Benchmark for C8H8Br4 (P21/c)

Volume: calculated: rVV10 12.97 Å³/atom; PET-OMat-S+D3(BJ) (machine-learned potential) 13.14 Å³/atom; HSE06+D3(BJ) 13.14 Å³/atom; r2SCAN+D3(BJ) 13.13 Å³/atom; PET-MAD-S 1.6+D3(BJ) (machine-learned potential) 13.01 Å³/atom; HSE06+D3 13.86 Å³/atom; r2SCAN+rVV10+SOC 12.92 Å³/atom; r2SCAN+rVV10 12.91 Å³/atom | experiment: 13.40 Å³/atom (173 K, diffraction)